DFT results

Experiment gives CdBr2 (R-3m) a band gap of 4.5 eV.
Q: What does HSE06@PBE give for CdCl2-type cadmium dibromide?
A: The computed smallest valence-to-conduction band gap at the same k-point is 3.992 eV.

Q: What does HSE06@PBE give for Sn2SSe3 (#164) (+1% biaxial strain in the (0001) plane, other dimensions held)?
A: The computed smallest valence-to-conduction band gap at the same k-point is 1.647 eV.

When ZnF2 (P42/mnm) is measured, the band gap is 7.0 eV.
Q: What does HSE06 give for ZnF2 (Fm-3m)?
A: The computed smallest valence-to-conduction band gap at the same k-point is 6.545 eV.

Q: What does HSEsol give for Al3In2Sc3N8 (#8) (Cm order with 67% unlike pairs)?
A: The computed smallest valence-to-conduction band gap at the same k-point is 3.230 eV.

Task: estimate the HSE06@PBE result for scheelite-type hafnium germanate (+2.25% uniaxial strain along [110]).
Answer: computed smallest valence-to-conduction band gap at the same k-point 5.777 eV

Experimentally, unstrained SiC (3C, F-43m) has a smallest direct gap of 6.0 eV (298 K).
Task: estimate the WC result for 27R-carborundum (#160) (+2.4% biaxial strain in the (0001) plane).
Answer: computed smallest valence-to-conduction band gap at the same k-point 3.016 eV

Q: What does r2SCAN give for VTaLi2O6 (#148)?
A: The computed smallest valence-to-conduction band gap at the same k-point is 1.863 eV.

Task: estimate the HSE06@PBE result for HgSbNI2 (#38).
Answer: computed smallest valence-to-conduction band gap at the same k-point 2.333 eV

Q: What does HSE06@PBE give for NaAg2Br2I (P3m1) (+3% biaxial strain in the (11-20) plane)?
A: The computed smallest valence-to-conduction band gap at the same k-point is 2.313 eV.

As measured, NiF2 (P42/mnm) has a band gap of 9.0 eV and an ordered moment of 2 μB (rutile, for Ni).
Task: estimate the HSE06 result for rutile-type nickelous fluoride.
Answer: computed smallest valence-to-conduction band gap at the same k-point 5.976 eV and maximum local spin moment 1.780 μB

Q: What does PBE give for TaK2SbO6 (#123)?
A: The computed smallest valence-to-conduction band gap at the same k-point is 1.220 eV.

Task: estimate the SCAN result for Pt3TeO6 (#146) (on the lattice of Ni3TeO6) (remark: doubtful: the gap is so narrow that the bands may be crossed or inverted).
Answer: computed smallest valence-to-conduction band gap at the same k-point 0.226 eV

Experiment gives unstrained BaTiO3 (tetragonal, P4mm) a smallest direct gap of 3.05 eV (single crystal, 298 K, from k^2 extrapolation, optical absorption edge).
Task: estimate the HSEsol result for orthorhombic perovskite barium metatitanate (+2.4% biaxial strain in the (001) plane).
Answer: computed smallest valence-to-conduction band gap at the same k-point 3.753 eV

Measurements on unstrained LaAlO3 (R-3c) find a band gap of 5.6 eV (single crystal, optical measurement).
Task: estimate the GW (G₀W₀@PBEsol) result for cubic lanthanum aluminium oxide (#221) (+1% biaxial strain in the (111) plane).
Answer: computed smallest valence-to-conduction band gap at the same k-point 4.928 eV

When RbBr (rock salt, Fm-3m) is measured, the band gap is 7.2 eV (mostly low-temperature values).
Q: What does PBE give for CsCl-type RbBr (Pm-3m)?
A: The computed smallest valence-to-conduction band gap at the same k-point is 4.067 eV.

Task: estimate the HSE06@PBE result for HgMgSe2 (#160) (+1.6% biaxial strain in the (0001) plane, other dimensions held).
Answer: computed smallest valence-to-conduction band gap at the same k-point 0.873 eV

Task: estimate the HSE06@PBE result for Cd2HgTe3 (I-4m2) (-2.4% biaxial strain in the (001) plane) (remark: doubtful: the k-mesh, or the interpolation on it, may be too coarse).
Answer: computed smallest valence-to-conduction band gap at the same k-point 0.913 eV

When CsBr (Pm-3m) is measured, the band gap is 7.18 eV.
Task: estimate the WC result for CsCl-type CsBr (Pm-3m).
Answer: computed smallest valence-to-conduction band gap at the same k-point 4.447 eV

Q: What does HSE06 give for zirconium oxide sulfide (#216) (on the lattice of CeOS)?
A: The computed smallest valence-to-conduction band gap at the same k-point is 2.337 eV.

Experiment gives InF3 (R-3c) at ambient pressure a band gap of 8.2 eV.
Q: What does r2SCAN give for indium trifluoride (#167) (at 4 GPa)?
A: The computed smallest valence-to-conduction band gap at the same k-point is 5.105 eV.

Q: What does HSE06@PBE give for Zn3P2O8 (#15) (+2.4% uniaxial strain along [010])?
A: The computed smallest valence-to-conduction band gap at the same k-point is 5.300 eV.

Task: estimate the PBE+D3(BJ) result for Bi2Mg2Ca (#164).
Answer: computed smallest valence-to-conduction band gap at the same k-point 0.611 eV

When unstrained Ag2S (P21/c) is measured, the band gap is 0.92 eV (powder, diffuse reflectance spectroscopy).
Task: estimate the PBE result for disilver sulfide (#63) (-1.5% biaxial strain in the (001) plane, other dimensions held).
Answer: computed smallest valence-to-conduction band gap at the same k-point 1.050 eV

Experiment gives unstrained SiO2 (P42/mnm) an optical gap of 8.75 eV (single crystal, 290 K, optical absorption threshold).
Task: estimate the HSE06@PBE result for stishovite (SiO2) (P42/mnm) (+3.6% shear strain between [001] and [100]).
Answer: computed smallest valence-to-conduction band gap at the same k-point 7.129 eV

Q: What does HSE06@PBE give for Ge2BiSb3Se8 (#8) (remark: doubtful: the step to a band edge, which was taken from another method's bands, may not hold here)?
A: The computed smallest valence-to-conduction band gap at the same k-point is 0.237 eV.

Task: estimate the PBE0@PBE result for Zn4S3Se (P3m1).
Answer: computed smallest valence-to-conduction band gap at the same k-point 3.213 eV

Q: What does PBE give for LuNbO4 (P-4m2) (on the lattice of ScNbO4)?
A: The computed smallest valence-to-conduction band gap at the same k-point is 2.170 eV.

Task: estimate the B3LYP result for lead metaantimonate (#166) (at 3 GPa).
Answer: computed smallest valence-to-conduction band gap at the same k-point 3.897 eV

Task: estimate the PBE0 result for VNbTa2O10 (#25).
Answer: computed smallest valence-to-conduction band gap at the same k-point 3.688 eV

Task: estimate the PBE0@PBE result for PtZrS4 (#10).
Answer: computed smallest valence-to-conduction band gap at the same k-point 2.334 eV

Q: What does HSE06 give for Cd4PbSeTe4 (#160)?
A: The computed smallest valence-to-conduction band gap at the same k-point is 1.418 eV.

As measured, Ga3AlN4 (alloy, P63mc) has a band gap of 3.95 eV (film, 106 nm, 300 K, spectroscopic ellipsometry).
Q: What does PBE0@PBE give for Ga3AlN4 (Pm) (-1% biaxial strain in the (001) plane)?
A: The computed smallest valence-to-conduction band gap at the same k-point is 4.226 eV.